DFT-r2SCAN gives HgTi2C (space group R-3m) a theoretical band gap of 0.00 eV.
DFT-r2SCAN gives Ca3CdO4 (space group Pmmm) a strong-absorption onset (α = 10 μm⁻¹) of 4.204 eV, a reflectivity R(λ = 589 nm) of 11.64 %, a 589 nm refractive index of 2.036, an optical extinction coefficient at a wavelength of 589 nm of 0.000, a 193 nm refractive index of 2.130 and an optical extinction coefficient at a wavelength of 193 nm of 0.775.
TASK gives anti-Ruddlesden-Popper Sr4Sb2O (space group I4/mmm) a conduction-band effective mass of 0.26 m_e.
PBEsol+D3(BJ) gives C32H22CuN8O4S4 (space group P1) (under an applied pressure of 4 GPa) a magnetization M of 0.01 μ_B/atom.
DFT-PBEsol gives YScCu2O4 (space group P-3m1) (under biaxial strain of -3.6% in the (0001) plane, other dimensions fixed) (remark: doubtful) a hole conductivity effective mass (directional harmonic mean) of 1.472 m_e.
DFT-HSE06 gives Cu4Cd2HfSnS8 (space group Amm2) a theoretical Eg (direct) of 1.709 eV.
DFT-PBEsol gives CuBiW2O8 (space group P1) (under an applied pressure of 5 GPa) an atomic volume of 12.5 Å^3/atom. Experiment gives CuBiW2O8 (P1) at ambient pressure a volume of 13.12 Å³/atom (diffraction).
DFT-r2SCAN gives Ru6Zn5Sn (space group Cmmm) a magnetization M of 0.42 μ_B/atom.
MGGAC predicts that Ta2Cr2AlC3 (space group P6_3/mmc) (+0.5% (0001) biaxial strain) has a magnetization M of 0.39 μ_B/atom.
EV93 gives Rb2Na3Br5 (space group C2/m) (remark: doubtful) a hole conductivity effective mass (directional harmonic mean) of 1.592 m_e.
DFT-PBEsol gives IrNi6 (space group R-3m) a magnetization M of 0.55 μ_B/atom.
BLYP predicts that MnGe3SSe3 (space group Cm) (remark: not the ground state) has a largest atomic spin magnetic moment of 4.363 μ_B.
r²SCAN+D3(BJ) predicts that Hf2Sn3Te10 (space group P-3m1) (-2% (0001) biaxial strain) has a density of electronic states g(E) within roughly 0.4 eV on either side of the Fermi level of 0.302 states/eV per atom, an energy difference ΔE with respect to the unstrained lattice of 7.986 meV atom⁻¹ and an avg. in-plane stress (+ = tension) of -2.077 GPa.
TM predicts that Na2FeRuS6 (space group R-3) (remark: doubtful: it includes the strain energy of another functional's geometry) has a formation energy of -0.33 eV atom⁻¹.
MACE-MPA-0 (machine-learned potential) gives Zr2OsSi2 (space group C2/m) (remark: without LO-TO splitting) a highest optical phonon frequency at Γ of 437 cm-1.
rVV10 gives CS2 (space group Pnma) an atomic volume of 24.8 Å^3/atom.